Simulation summary

- Al2O4Sr (space group Ama2): DFT (PBEsol) (remark: doubtful) harmonic mean of the directional hole effective masses 1.969 m₀
- H2HfSe (space group R3m): DFT-LDA lowest zone-centre optic mode frequency (negative when imaginary) 173.9 cm⁻¹
- BaCl3S3Sr2Tl3 (space group Cm), under biaxial strain of +2% in the (001) plane: HSE06 hybrid DFT calculated band gap 3.31 eV
- F6KLaSn (space group P3): DFT (PBEsol) total (electronic + ionic) dielectric constant 19.1
- Ag4KRb3Se4 (space group I4mm): MACE-MPA-0 (machine-learned potential) cell volume per atom 28.6 Å^3/atom
- AlCuIr2 (space group Fm-3m): r2SCAN meta-GGA mean density of states in a window of roughly ±0.2 eV centred on EF 0.900 states/eV per atom, mean carrier speed at the Fermi energy 4.053 10⁵ m/s
- GeSeSnTe (space group R-3m): PET-OMat-S (machine-learned potential) cell volume per atom 27.4 Å^3/atom
- AgCu5 (space group P4/mmm), -0.75% strain applied along the [110] axis: EAM (force field) strain energy Es 0.183 meV/atom, uniaxial stress (tension positive) -0.605 GPa
- SnGe3SSe3 (space group R3m): PET-OMat-S (machine-learned potential) elastic modulus C44 26.72 GPa, Poisson's ratio (Voigt–Reuss–Hill average) 0.251, longitudinal acoustic velocity (polycrystalline average) 3.451 km/s, transverse wave speed cT in a polycrystalline solid 1.990 km/s, θD^el 227.3 K
- AuInNi (space group Imma): HISS+SOC lowest zone-centre optic mode frequency (negative when imaginary) 28.58 cm⁻¹
- O2W (space group Fm-3m): PET-OMat-S (machine-learned potential) cell volume per atom 10.7 Å^3/atom; vs measured: O2W (P21/c): volume 11.09 Å³/atom (diffraction)
- MoNb3Ru2 (space group P4/mmm): PET-OMat-S (machine-learned potential) shear modulus (VRH average) 71.30 GPa, E_VRH 192.9 GPa, elastic modulus C11 314.3 GPa, elastic modulus C12 180.9 GPa, elastic modulus C13 157.6 GPa, elastic modulus C33 348.4 GPa